DFT results

wolfram (W), (001) biaxial strain, ε = -1%; GFN1-xTB (tight binding); volume 16.9 Å³/atom [measured: unstrained W (Im-3m): volume 15.85 Å³/atom (298 K, diffraction)]
WSnO₅ in Pmma, (001) biaxial strain, ε∥ = -2.4%, ε⊥ = 0; rev-vdW-DF2; density of states within about 0.4 eV of the Fermi level 0.158 states/eV per atom; mean in-plane stress, positive in tension -8.518 GPa
wurtzite indium monoantimonide; GGA-PBE; bulk modulus 38 GPa [measured: InSb (zincblende, F-43m): bulk modulus 47.4 GPa]
Sn₅Si₇ in P3m1, (10-10) biaxial strain, ε = +0.8%; DFT-LDA; energy relative to the unstrained cell 1.474 meV/atom; mean in-plane stress, positive in tension 1.039 GPa
CPb3 in Pm; GGA-PBEsol; mean distance from the Pb site to its first shell of neighbours 2.931 Å
wurtzite gallium monoarsenide in P6₃mc; GFN1-xTB (tight binding) (remark: without LO-TO splitting); highest zone-center phonon 216 cm-1 [measured: GaAs (P63mc): highest zone-centre phonon 267 cm⁻¹ (nanostructure, Raman scattering at room temperature)]
ordered W₀.₅Mo₀.₅Se₂ in P-3m1, (0001) biaxial strain, ε = +3%; rev-vdW-DF2; energy relative to the unstrained cell 23.27 meV/atom; mean in-plane stress, positive in tension 5.884 GPa
orthorhombic perovskite barium metatitanate; PBE0; theoretical smallest direct gap 4.714 eV [measured: BaTiO3 (tetragonal, P4mm): smallest direct gap 3.13 eV (single crystal, 298 K, from k^2 extrapolation, optical absorption edge)]